DFT results

Crystal & Space group & Case & lab value & Method & Remark & Result \\
\hline
Fe₆CoAl & R3m & - & - & r²SCAN & - & mean E_vac for a set of vacancies 1.36 eV \\
InWO4 & P-1 & neutral O vacancy & - & r²SCAN & - & ΔM_tot per vacancy 0.00 μ_B \\
Cu₂SiTe₃ & Cc & - & - & r2SCAN+rVV10 & - & bulk modulus B 62 GPa \\
Pb15Zr16RuO48 & P1 & (010) surface & - & r²SCAN & may be polar & γ_surf 0.83 J m-2 \\
Sc3CuO & Cmcm & (130) surface & - & r²SCAN & - & work function Φ 3.29 eV \\
La₁₆VCu₁₅Sb₃₂ & I4̄2m & - & - & r2SCAN+rVV10 & - & magnetization M 0.00 μB per atom \\
Ni3RhGe4 & Pm & - & - & r²SCAN & - & bulk modulus B 157 GPa \\
Ag₂ZnSiSe₄ & I4̄ & - & - & DD-RSH-CAM with spin-orbit coupling & - & computed energy by which the lowest direct gap exceeds the band gap with the DD-RSH-CAM functional 0.00 eV \\
TmLuOs & Pnma & (102) surface plane & - & r²SCAN & - & work function Φ 3.11 eV \\
2H-MoSe2 & P63/mmc & - & density 6.9 g/cm³ (2H), cohesive energy 4.55 eV per atom (heats of formation) & r2SCAN+rVV10 & - & density ρ 6.81 g cm⁻³; E_compound − E_competing phases -241 meV per atom; crystal binding energy relative to isolated atoms 4.56 eV per atom \\
NdCu3Fe4O12 & Im-3 & (100) surface & - & r2SCAN+U & - & anion-site hydrogen adsorption energy ΔE_ads -2.22 eV \\
NaSnF₅ & C2/c & - & - & r²SCAN & - & density ρ 3.62 g cm⁻³; E_compound − E_competing phases 1 meV per atom; crystal binding energy relative to isolated atoms 4.04 eV per atom \\
CaTi₄Rh₅ & P4/mmm & - & - & r²SCAN & - & density ρ 7.81 g cm⁻³; E_compound − E_competing phases 9 meV per atom; crystal binding energy relative to isolated atoms 5.56 eV per atom; D(E_F) 0.73 per eV per atom \\
Ga₃AsTeSe₂ & Cm & - & - & r2SCAN+rVV10 & - & magnetization M 0.00 μB per atom \\
bismuth tungsten oxide & Aea2 & - & Bi2WO6 (Pca21): volume 13.53 Å³/atom (296 K, diffraction) & HSE06 & - & V/N 14.1 Å3/atom \\
ReTe₂Cl₄ & I4̄ & - & - & r2SCAN+rVV10 & - & density ρ 4.88 g cm⁻³; E_compound − E_competing phases 5 meV per atom; crystal binding energy relative to isolated atoms 3.23 eV per atom \\
CdI2-type manganous iodide & - & - & ordered moment 4.6 μB (trigonal, for Mn, 1.3 K) & r2SCAN+rVV10 & - & maximum atomic magnetic moment μ_max 4.54 μ_B; magnetization 0.00 T; E(lowest non-FM order) − E(FM) -4 meV per magnetic atom \\
cadmium(II) telluride & P6₄22 & - & CdTe (zincblende, F-43m): formation enthalpy -22.1 kcal/mol & r2SCAN+rVV10 & - & formation energy per atom -0.45 eV per atom \\
Zr₈Sn₄CN₃ & P3̄m1 & (101̄0) surface plane & - & r²SCAN & - & work function Φ 3.43 eV \\
YPd2Al3 & P6/mmm & (30-31) surface & - & r²SCAN & - & γ_surf 1.62 J m-2 \\
Ag₄BiIn₃(SeO₄)₈ & C2/m & (201̄) surface plane & - & r²SCAN & - & γ_surf 0.28 J m-2 \\
ZnBe₂Se₃ & Fdd2 & - & - & r2SCAN+rVV10 & - & magnetization M 0.00 μB per atom \\
MnIn7Ga24N32 & P-43m & - & - & r2SCANh & the magnetic order is undecided & magnetization M 0.06 μB per atom \\
MnSc₇W₁₂O₄₈ & P1 & - & - & r²SCAN & - & formation energy per atom -2.72 eV per atom \\